Calculated properties

Formula  Symmetry  Case  Theory  Remark  Result  experimental value
ordered Ge0.2Si0.8C  #156  -  GFN1-xTB (tight binding)  -  volume per atom 11.5 Å³ per atom  -
Fe3Pt2  #139  -  PBEsol  -  E_f -0.08 eV atom⁻¹  -
NiAs-type PtBi  #194  -  LDA  -  volume per atom 22.0 Å³ per atom  volume = 22.13 Å³/atom (diffraction)
Pb2TiSnO6  Amm2  +6.75% shear strain between [001] and [010]  PBEsol+U  -  electron band mass 0.43 mₑ  -
ordered ReSe1.5Te0.5  -  sheet  rSCAN  -  density of states N(E) averaged over approximately E_F ± 0.2 eV 0.281 states/eV per atom  -
Ti3CN2  #71  -  PBEsol  -  E_f -1.64 eV atom⁻¹  -
Nb6PtPd  P4/mmm  -  PBE  -  crystal density 10.30 g cm⁻³; average distance from each atom to its closest neighbor 2.826 angstrom; length of lattice vector a 4.495 angstrom; c 6.852 angstrom; mean distance d_avg of the 14 nearest atoms from the Nb site 3.012 angstrom  -
ordered Sb2S0.5Te2.5  #6  -  PET-OMat-S+D3(BJ) (machine-learned potential)  -  G_H 18.16 GPa; E_VRH 46.52 GPa  -
ScGaO3  R32  -  r2SCAN  doubtful  orientationally averaged effective hole mass (harmonic average) 1.419 mₑ  -
tetragonal ZrO2  -  uniaxially strained by +0.5% along [001]  LAK  doubtful  orientationally averaged effective hole mass (harmonic average) 1.553 mₑ  -
GeSi2N4  #6  +1% (100) biaxial strain, out-of-plane dimension fixed  PET-OMat-S (machine-learned potential)  -  strain energy 3.433 meV per atom; avg. in-plane stress (+ = tension) 4.783 GPa  -
Pb7SSe3Te3  #8  -  PBEsol  doubtful: the gap is so narrow that the bands may be inverted  electron band mass 0.13 mₑ  -
cubic BP  -  -  PBEsol  without LO-TO splitting  highest-frequency Γ mode without LO–TO splitting 811 cm⁻¹  highest zone-centre phonon = 794 cm⁻¹ (zinc blende, 300 K, Raman scattering)
ScHO2  #36  pressure: 4 GPa  r2SCAN+rVV10  doubtful  electron band mass 1.63 mₑ  -
rutile GeO2  -  -  SevenNet-l3i5 (machine-learned potential)  -  E − E(P3221) 8.35 meV per atom  -
Cu2WS4  -  sheet  PBEsol  -  CBM depth below vacuum 4.08 eV  -